Simulation summary

| formula | symmetry | case | theory | result | measured |
|---|---|---|---|---|---|
| V2W10N13 | I4/mmm, No. 139 | - | DFT-r2SCAN | modulus of rigidity (G) 220 GPa; Young's modulus E 542 GPa | - |
| CaTi2O5 | Pmmn | - | DFT-r2SCAN | volume per atom 13 Å^3/atom | - |
| ordered Ge1.5Si1.5N4 | P-6, No. 174 | - | DFT-HSE06 | heat of formation -0.6 eV per atom | - |
| Sr7PtSn8O24 | P4mm | - | DFT-r2SCAN | heat of formation -2.3 eV per atom | - |
| Al4SiC4 | P6_3mc, No. 186 | - | DFT-r2SCAN | computed direct gap Eg^dir 2.16 eV | smallest direct gap 3.2 eV (hexagonal wurtzite-type Al4SiC4, phase modulated spectroscopic ellipsometry) |
| Cs2Cd2Te2S(111) slab | C2/m, No. 12 | - | r2SCAN+rVV10 | specific surface energy 0.3 J m-2 | - |
| Ti3(CN2)N3 | Pmmm, No. 47 | - | DFT-r2SCAN | magnetic moment per atom 0.0 μB per atom | - |
| Mn9Cu2Al5 | R-3m | (11-20) surface | DFT-r2SCAN | specific surface energy 1.6 J m-2 | - |